1. RbNaZn2Sb2 [P-3m1]: HSE calculated Eg^dir 1.375 eV
2. cubic barium monotelluride [Pm3̄m]: GW (G0W0 from HSE06) calculated Eg^dir 2.174 eV
3. magnesia, [110] axis strained uniaxially by +0.8%: QSGW calculated Eg^dir 8.896 eV; vs experiment: unstrained MgO (magnesia, Fm-3m): band gap 7.8 eV
4. trigonal MgCd₂S₂Te [P3m1], under 3 GPa: evGW@r2SCAN calculated Eg^dir 1.404 eV
5. monoclinic K₂PdO₃ [C2/m]: SOGGA11 calculated Eg^dir 0.796 eV
6. Cd6TiO8 [Fm-3m]: DSH calculated Eg^dir 2.362 eV
7. BaMg2P2 [P-3m1]: GLLB-SC calculated Eg^dir 3.103 eV
8. rhombohedral ordered In₀.₂Al₀.₈P₀.₂As₀.₈ [R3m]: r²SCAN calculated Eg^dir 1.615 eV
9. orthorhombic silicon dioxide [Ibam], -2.4% biaxial strain parallel to (010): HISS calculated Eg^dir 8.921 eV; vs experiment: unstrained SiO2 (P42/mnm): optical gap 8.75 eV (single crystal, 290 K, optical absorption threshold)
10. rhombohedral Nb₂W₂O₁₁ [R3̄m]: HSE06+D3 calculated Eg^dir 3.759 eV
11. rhombohedral TiTeHI [R3m]: DFT-LDA calculated Eg^dir 1.401 eV
12. scheelite-type ScVO4 [I41/a]: r2SCANh calculated Eg^dir 3.725 eV; vs experiment: ScVO4 (I41/amd): optical gap 3.49 eV (77 K, lowest band of the luminescence excitation spectrum)
13. rhombohedral Sb₂S₂Te [R3̄m], -0.75% biaxial strain parallel to (0001): HSE06+D3(BJ) calculated Eg^dir 1.281 eV
14. rhombohedral CaMgS₂ [R3̄m]: ωB97X calculated Eg^dir 9.546 eV
15. orthorhombic dirubidium selenide [Fdd2], lattice fixed to that of Cs₂Se: RS-DDH calculated Eg^dir 3.269 eV
16. zincblende beryllium selenide [F4̄3m], +1.2% biaxial strain parallel to (111): CAM-B3LYP calculated Eg^dir 8.233 eV, strain energy Es 2.079 meV/atom, mean in-plane normal stress in the tension-positive convention 2.294 GPa; vs experiment: unstrained BeSe (zincblende, F-43m): smallest direct gap 5.5 eV (direct gap at zone centre)
17. tetragonal SrNbNO₂ [P4mm], lattice fixed to that of BaNbNO₂: DD-r2SCANH calculated Eg^dir 3.574 eV; vs experiment: unstrained SrNbNO2 (alloy, I4/mcm): band gap 1.9 eV (optical absorption edge)
18. trigonal tellurium [P3₁21], under +1.5% shear between [0001] and [11̄00]: optB88-vdW (remark: doubtful: the gap is so narrow that the bands may be crossed or inverted) calculated Eg^dir 0.111 eV; vs experiment: unstrained Te (P3121): band gap 0.33 eV (0 K)
19. K4OI2 [I4/mmm]: r²SCAN calculated Eg^dir 1.769 eV
20. Li3ClI2 [Imm2]: HSE12s calculated Eg^dir 5.277 eV
21. cubic TiFeCoGa [F4̄3m], lattice fixed to that of TiFeCoAl: HSE calculated Eg^dir 1.033 eV, largest local magnetic moment (spin contribution) 0.001 Bohr magnetons
22. hexagonal GaAl₂N₃ [P6₃mc], +1% (0001) biaxial strain, out-of-plane dimension fixed: PBEsol+D3 calculated Eg^dir 3.180 eV; vs experiment: GaAl2N3 (alloy, P63mc): band gap 4.87 eV (film, optical transmittance and reflectance)
23. orthorhombic ordered In₀.₂₅Al₀.₇₅Sb [Pmm2]: PBE0 calculated Eg^dir 2.330 eV
24. cubic MgSc₂O₄ [Fd3̄m]: GGA-PBEsol calculated Eg^dir 3.882 eV
25. orthorhombic perovskite bismuth indate [Pna2₁], +2.4% biaxial strain parallel to (001): AM05 calculated Eg^dir 2.844 eV
26. monoclinic ordered InSi₀.₂₅Ge₀.₇₅P [Cm]: r²SCAN calculated Eg^dir 0.563 eV
27. orthorhombic ordered AlAs₀.₅Sb₀.₅ [Pmn2₁]: HISS+SOC calculated Eg^dir 1.627 eV
28. monoclinic Pt₂Cu₂AsPS₄ [Cm], under 8 GPa: HSE calculated Eg^dir 1.442 eV
29. orthorhombic ordered In₀.₈Al₀.₂P₀.₂As₀.₈ [Imm2], [100] axis strained uniaxially by +3%: HSE calculated Eg^dir 0.816 eV, strain energy Es 6.432 meV/atom, uniaxial stress σ (positive in tension) 2.548 GPa
30. orthorhombic Cs₃H₂F [Immm], under 1.5 GPa: TASK calculated Eg^dir 4.928 eV
31. tetragonal ordered Ge₀.₁₂₅Si₀.₈₇₅ [I4̄2m], +3% (001) biaxial strain, out-of-plane dimension fixed: HSE03 calculated Eg^dir 0.919 eV
32. trigonal RbPbTlBr₆ [P312], -0.75% biaxial strain parallel to (112̄0): HSE calculated Eg^dir 2.480 eV